Calculated properties

| Crystal | Symmetry | Case | experiment | Method | Remark | Result |
|---|---|---|---|---|---|---|
| trigonal Ag3AlGa2S6 | P31c, #159 | +0.8% axial strain in the [11-20] direction | - | DFT-r2SCAN | - | E(ε) − E(0) 0.246 meV/atom; stress along the uniaxial loading direction (positive for tension) 0.538 GPa |
| trigonal Fe2GeRh3 | P-3m1, #164 | at the lattice parameters of Fe2Co3Ge | - | DFT-r2SCAN | - | reflectance R at λ = 589 nm 53.89 %; index of refraction at 589 nm 3.905; extinction coefficient κ (λ = 589 nm) 3.134; index of refraction at 193 nm 1.531; extinction coefficient κ (λ = 193 nm) 1.982 |
| hexagonal AgGa3PdRhY3 | P-6, #174 | - | - | DFT-PBEsol | - | N(E) within ~0.2 eV of EF 0.789 states/eV per atom |
| tetragonal ordered Mg0.6Hg0.4S | I-4m2, #119 | - | - | DFT-PBEsol | without LO-TO splitting | highest phonon wavenumber at q = 0 (without LO–TO splitting) 377 cm^-1 |
| trigonal Ca3O14Sc3Sn2Ta | P321, #150 | - | - | MACE-MPA-0 (machine-learned potential) | - | mean atomic volume 14.4 Å3/atom |
| monoclinic Ba2SnZn2 | C2/c, #15 | - | - | DFT-HSE06 | - | mean atomic volume 31.2 Å3/atom |
| tetragonal Al5NiRh4 | P4/mmm, #123 | at the lattice parameters of Co4NiAl5 | - | DFT-r2SCAN | - | N(E) within ~0.2 eV of EF 0.315 states/eV per atom |
| hexagonal HfPSbZr | P-6m2, #187 | - | - | DFT (LDA) | - | ΔEf -1.19 eV atom⁻¹ |
| cubic Cu3La3Sb4 | I-43d, #220 | 6 GPa | - | MS-PBEl | - | theoretical direct band gap 0.309 eV |
| TiSb3P | Pm | +2% uniaxial strain along [010] | - | DFT-HSE06 | - | N(E) within ~0.2 eV of EF 0.474 states/eV per atom; stress along the uniaxial loading direction (positive for tension) 1.384 GPa |
| trigonal Ag2Cr2Se6Ti | P-31m, #162 | - | - | MACE-MPA-0 (machine-learned potential) | - | Voigt–Reuss–Hill shear modulus 9.70 GPa; Young's modulus (Voigt–Reuss–Hill average) 27.52 GPa; single-crystal elastic constant C11 87.58 GPa; single-crystal elastic constant C12 40.49 GPa; single-crystal elastic constant C13 46.38 GPa; single-crystal elastic constant C33 69.08 GPa |
| tetragonal Ga4Pd3PtSr2 | P-4m2, #115 | - | - | DFT (LDA) | doubtful: it includes the strain energy of another functional's geometry | ΔEf -0.75 eV atom⁻¹ |
| rhombohedral Nb6Pd7 | R-3m, #166 | - | - | r2SCAN+SOC | - | theoretical energy band gap 0.00 eV |
| monoclinic BN2Sc | C2/m, #12 | - | - | rev-vdW-DF2 | - | N(E) within ~0.2 eV of EF 0.106 states/eV per atom |
| monoclinic Ga3Ru7 | C2/m, #12 | - | - | DFT-PBEsol | without LO-TO splitting | highest phonon wavenumber at q = 0 (without LO–TO splitting) 266 cm^-1 |
| orthorhombic CrSe | Cmcm, #63 | - | CrSe (P63/mmc): volume = 17.69 Å³/atom (diffraction) | DFT-r2SCAN | - | mean atomic volume 19.3 Å3/atom |